{"compound": "aluminum antimonide", "space_group": "F-43m, No. 216", "observed": "Poisson's ratio 0.26 (polycrystal, 298 K), Knoop hardness 413 kgf/mm² (zincblende, 300 K), longitudinal speed of sound 4.91 km/s, transverse speed of sound 2.84 km/s, Debye temperature 292 K (zincblende, 300 K)", "method": "DFT-PBEsol", "VRH Poisson's ratio": 0.271, "empirically predicted hardness HV [GPa]": 4.407, "speed of sound (longitudinal, polycrystalline) [km s⁻¹]": 4.684, "shear sound speed (polycrystalline) [km s⁻¹]": 2.625, "Debye temperature from elastic constants [K]": 282.6}
{"compound": "rock-salt lanthanum arsenide", "space_group": "Fm-3m, No. 225", "method": "PET-OMAD-S (machine-learned potential)", "VRH Poisson's ratio": 0.398, "speed of sound (longitudinal, polycrystalline) [km s⁻¹]": 4.065, "shear sound speed (polycrystalline) [km s⁻¹]": 1.675, "Debye temperature from elastic constants [K]": 183.9}
{"compound": "rock-salt thallium(I) chloride", "space_group": "Fm-3m, No. 225", "observed": "TlCl (CsCl type, Pm-3m): Poisson's ratio 0.33 (300 K, Hill average from single-crystal constants, ultrasonic pulse)", "method": "DFT-PBE", "VRH Poisson's ratio": 0.331}
{"compound": "KF", "space_group": "Fm-3m", "system": "at 5 GPa", "observed": "KF (Fm-3m) at ambient pressure: longitudinal speed of sound 4.641 km/s (298 K), transverse speed of sound 2.59 km/s (at 298 K), Debye temperature 335 K; KF (rock salt, Fm-3m) at ambient pressure: Poisson's ratio 0.27 (298 K, Hill average of single-crystal constants, ultrasonic pulse)", "method": "DFT-PBEsol", "VRH Poisson's ratio": 0.335, "speed of sound (longitudinal, polycrystalline) [km s⁻¹]": 5.443, "shear sound speed (polycrystalline) [km s⁻¹]": 2.714, "Debye temperature from elastic constants [K]": 355.6}
{"compound": "calcium iodide", "space_group": "Pnnm, No. 58", "method": "DFT-PBEsol", "remark": "doubtful", "VRH Poisson's ratio": 0.302}
{"compound": "TiTaCu2", "space_group": "Pmmm, No. 47", "method": "DFT (r2SCAN)", "VRH Poisson's ratio": 0.349, "speed of sound (longitudinal, polycrystalline) [km s⁻¹]": 4.816, "shear sound speed (polycrystalline) [km s⁻¹]": 2.322, "Debye temperature from elastic constants [K]": 319.4}
{"compound": "Cu3SbTe4", "space_group": "P-43m, No. 215", "method": "DFT (LDA)", "VRH Poisson's ratio": 0.330, "speed of sound (longitudinal, polycrystalline) [km s⁻¹]": 3.479, "shear sound speed (polycrystalline) [km s⁻¹]": 1.751, "Debye temperature from elastic constants [K]": 205.5}
{"compound": "wurtzite AlN", "space_group": "P63mc", "system": "+0.5% biaxial strain in the (10-10) plane", "observed": "unstrained AlN (P63mc): Poisson's ratio 0.24 (ceramic, substrate material), longitudinal speed of sound 10.92 km/s (single crystal, average of measured single-crystal elastic constants); unstrained AlN (wurtzite, P63mc): transverse speed of sound 6333 m/s, Debye temperature 1150 K", "method": "DFT-PBEsol", "VRH Poisson's ratio": 0.248, "speed of sound (longitudinal, polycrystalline) [km s⁻¹]": 10.50, "shear sound speed (polycrystalline) [km s⁻¹]": 6.081, "Debye temperature from elastic constants [K]": 916.2}
{"compound": "zinc-blende boron nitride", "observed": "Poisson's ratio 0.15 (cubic), Knoop hardness 48 GPa (cubic, single crystal), longitudinal speed of sound 16420 m/s, or 16.42 km/s (zinc blende, average calculated from measured elastic moduli), transverse speed of sound 11200 m/s (zinc blende, orientational average, inelastic X-ray scattering), Debye temperature 1860 K (calorimetric, T→0 limit from published cryogenic heat capacities)", "method": "rev-vdW-DF2", "VRH Poisson's ratio": 0.119, "empirically predicted hardness HV [GPa]": 57.91, "speed of sound (longitudinal, polycrystalline) [km s⁻¹]": 15.98, "shear sound speed (polycrystalline) [km s⁻¹]": 10.51, "Debye temperature from elastic constants [K]": 1892}
{"compound": "rock-salt lead(II) selenide", "observed": "Poisson's ratio 0.29 (rock salt, ultrasonic sound velocity), longitudinal speed of sound 3200 m/s, or 3.2 km/s (300 K, ultrasonic pulse-echo), transverse speed of sound 1750 m/s (300 K, ultrasonic pulse-echo), Debye temperature 138 K (200 K, calorimetric)", "method": "DFT-PBEsol", "VRH Poisson's ratio": 0.268, "speed of sound (longitudinal, polycrystalline) [km s⁻¹]": 3.337, "shear sound speed (polycrystalline) [km s⁻¹]": 1.878, "Debye temperature from elastic constants [K]": 203.8}
{"compound": "rock-salt lead(II) telluride", "observed": "Poisson's ratio 0.26, longitudinal speed of sound 2900 m/s (NaCl type), transverse speed of sound 1610 m/s (300 K, ultrasonic pulse-echo), Debye temperature 125 K (cubic, single crystal)", "method": "DFT-PBEsol", "VRH Poisson's ratio": 0.248, "speed of sound (longitudinal, polycrystalline) [km s⁻¹]": 3.126, "shear sound speed (polycrystalline) [km s⁻¹]": 1.810, "Debye temperature from elastic constants [K]": 185.7}
{"compound": "half-Heusler ScNiBi", "method": "DFT-PBEsol", "VRH Poisson's ratio": 0.252, "speed of sound (longitudinal, polycrystalline) [km s⁻¹]": 4.524, "shear sound speed (polycrystalline) [km s⁻¹]": 2.604, "Debye temperature from elastic constants [K]": 319.7}
{"compound": "NaCl-type lithium hydride", "observed": "Poisson's ratio 0.089 (powder, ultrasonic pulse-echo), longitudinal speed of sound 10.05 km/s (polycrystal, 298 K, 7Li isotope, ultrasound), transverse speed of sound 6.83 km/s (polycrystal, 298 K, 7Li isotope, Voigt average of single-crystal constants, ultrasound), Debye temperature 953 K (0 to 300 K, calorimetric, 7Li isotope, average over 0-300 K)", "method": "DFT-PBEsol", "VRH Poisson's ratio": 0.069, "speed of sound (longitudinal, polycrystalline) [km s⁻¹]": 10.75, "shear sound speed (polycrystalline) [km s⁻¹]": 7.314, "Debye temperature from elastic constants [K]": 1193}
{"compound": "zinc-blende gallium(III) phosphide", "space_group": "F-43m, No. 216", "system": "-1.6% biaxial strain in the (001) plane", "observed": "unstrained GaP (F-43m): Poisson's ratio 0.31 (single crystal), longitudinal speed of sound 6.33 km/s, transverse speed of sound 3.75 km/s; unstrained GaP (zincblende, F-43m): Debye temperature 450 K (0 K)", "method": "DFT-PBEsol", "VRH Poisson's ratio": 0.257, "speed of sound (longitudinal, polycrystalline) [km s⁻¹]": 6.215, "shear sound speed (polycrystalline) [km s⁻¹]": 3.553, "Debye temperature from elastic constants [K]": 435.0}
{"compound": "potassium auride oxide", "space_group": "Pm-3m, No. 221", "method": "DFT-PBEsol", "VRH Poisson's ratio": 0.253, "speed of sound (longitudinal, polycrystalline) [km s⁻¹]": 3.136, "shear sound speed (polycrystalline) [km s⁻¹]": 1.804, "Debye temperature from elastic constants [K]": 196.0}
{"compound": "rock-salt lithium bromide", "space_group": "Fm-3m, No. 225", "observed": "Poisson's ratio 0.256 (298 K, isotropic value quoted from compiled elastic data), longitudinal speed of sound 3.62 km/s (at 298 K), transverse speed of sound 2.072 km/s (isotropic speed), Debye temperature 246.8 K (NaCl structure, from elastic constants)", "method": "DFT-PBE", "VRH Poisson's ratio": 0.240, "speed of sound (longitudinal, polycrystalline) [km s⁻¹]": 3.709, "shear sound speed (polycrystalline) [km s⁻¹]": 2.169, "Debye temperature from elastic constants [K]": 260.0}